Computed values

Ti5TaO10 (Amm2) by MACE-MPA-0 (machine-learned potential) => softest optical mode frequency at q = 0 (negative if unstable) -90.18 cm^-1
BaCd2P2 (P-3m1) by PET-OMat-S (machine-learned potential) => softest optical mode frequency at q = 0 (negative if unstable) 65.94 cm^-1
NaAg2 (Fd-3m) by DFT-r2SCAN => softest optical mode frequency at q = 0 (negative if unstable) 59.18 cm^-1
SnSi2O6 (C2), -3% uniaxial deformation along [100] by PET-MAD-S 1.6 (machine-learned potential) => softest optical mode frequency at q = 0 (negative if unstable) 113.4 cm^-1
Cd4ZnSe4Te (R3m) by MACE-MPA-0+D3(BJ) (machine-learned potential) => softest optical mode frequency at q = 0 (negative if unstable) 20.11 cm^-1
SnS2, sheet, +1.5% biaxial strain in its plane by DFT-PBEsol => softest optical mode frequency at q = 0 (negative if unstable) 191.9 cm^-1
WGe2 (I4/mmm), +1% biaxial strain in the (100) plane by DFT-PBEsol => softest optical mode frequency at q = 0 (negative if unstable) 167.4 cm^-1
BN (P-6m2), -1.5% uniaxial deformation along [11-20] by GFN1-xTB (tight binding) => softest optical mode frequency at q = 0 (negative if unstable) 10.89 cm^-1
fluorite-type LuH2, (001) biaxial strain, ε∥ = -3%, ε⊥ = 0 by DFT-PBEsol => softest optical mode frequency at q = 0 (negative if unstable) 1078 cm^-1
PtS2, freestanding sheet, biaxial strain ε∥ = +2.4% by PET-MAD-S 1.6+D3(BJ) (machine-learned potential) => softest optical mode frequency at q = 0 (negative if unstable) 281.9 cm^-1
NiAg (R-3m) by EAM (force field) => softest optical mode frequency at q = 0 (negative if unstable) 94.11 cm^-1
Cd3In2 (P-3m1) by PET-OMAD-S (machine-learned potential) => softest optical mode frequency at q = 0 (negative if unstable) 52.67 cm^-1
H2Cd2SiO5 (Imm2) by MACE-MPA-0 (machine-learned potential) => softest optical mode frequency at q = 0 (negative if unstable) -112.4 cm^-1
TaNbS5 (P2/m) by MACE-MPA-0 (machine-learned potential) => softest optical mode frequency at q = 0 (negative if unstable) -28.62 cm^-1
AlBN2 (Cm), (100) in-plane biaxial strain of +1.6% by DFT-PBEsol => softest optical mode frequency at q = 0 (negative if unstable) 246.8 cm^-1, average high-frequency dielectric constant 5.058
SnSi2 (Imm2) by DFT-r2SCAN => softest optical mode frequency at q = 0 (negative if unstable) 75.59 cm^-1
CdZnSSe (Pmm2), +1.6% uniaxial strain along [001], other dimensions held by Stillinger-Weber (force field) => softest optical mode frequency at q = 0 (negative if unstable) 125.3 cm^-1
CdHgS2 (P3m1), -1% uniaxial deformation along [0001] by DFT-PBEsol => softest optical mode frequency at q = 0 (negative if unstable) 31.92 cm^-1
Ca2Mg4AsBi3 (Cm) by DFT-PBE => softest optical mode frequency at q = 0 (negative if unstable) 39.05 cm^-1
CdAgPO4 (Cmcm) by MACE-MPA-0+D3(BJ) (machine-learned potential) => softest optical mode frequency at q = 0 (negative if unstable) 46.46 cm^-1
SiC (P6_3/mmc) by vdW-DF2 => softest optical mode frequency at q = 0 (negative if unstable) 26.54 cm^-1
wurtzite GaAs (P6_3mc), (10-10) in-plane biaxial strain of +2% by PBEsol+D3 => softest optical mode frequency at q = 0 (negative if unstable) 54.98 cm^-1
Cu3Zn3P4 (P-43m) by PET-OMAD-S (machine-learned potential) => softest optical mode frequency at q = 0 (negative if unstable) 61.36 cm^-1
hexagonal close-packed Mg, (11-20) in-plane biaxial strain of -1.2% by MEAM (force field) => softest optical mode frequency at q = 0 (negative if unstable) 140.8 cm^-1
2H-CuAlO2 (P6_3/mmc) by DFT-PBEsol => softest optical mode frequency at q = 0 (negative if unstable) 72.42 cm^-1, average high-frequency dielectric constant 5.652, orientationally averaged refractive index in the long-wavelength limit 2.377, signed birefringence (nε − nω) -0.348; vs experiment: CuAlO2 (R-3m): electronic permittivity = 5.1 (single crystal, in the basal plane, fit to refractive-index dispersion from interference fringes)
GeSnS2Se2, sheet, +2.4% biaxial strain in its plane by DFT-r2SCAN => softest optical mode frequency at q = 0 (negative if unstable) 81.68 cm^-1
Pd3P2S8 (P-3m1), -3% uniaxial deformation along [1-100] by PBE+D3(BJ) => softest optical mode frequency at q = 0 (negative if unstable) 76.53 cm^-1, average high-frequency dielectric constant 7.359, orientationally averaged refractive index in the long-wavelength limit 2.713
Al8As7Sb (Pm), (001) biaxial strain, ε∥ = +2%, ε⊥ = 0 by DFT-PBEsol => softest optical mode frequency at q = 0 (negative if unstable) 56.32 cm^-1
PbSnO3 (P4mm) by vdW-DF => softest optical mode frequency at q = 0 (negative if unstable) -43.98 cm^-1
Hf3Si3N8 (C2) by MACE-MPA-0 (machine-learned potential) => softest optical mode frequency at q = 0 (negative if unstable) 79.63 cm^-1
MoAlB3 (Cm) by SevenNet-0 (machine-learned potential) => softest optical mode frequency at q = 0 (negative if unstable) 179.4 cm^-1
Au2AlSn (P-6m2) by DFT-PBEsol => softest optical mode frequency at q = 0 (negative if unstable) 47.52 cm^-1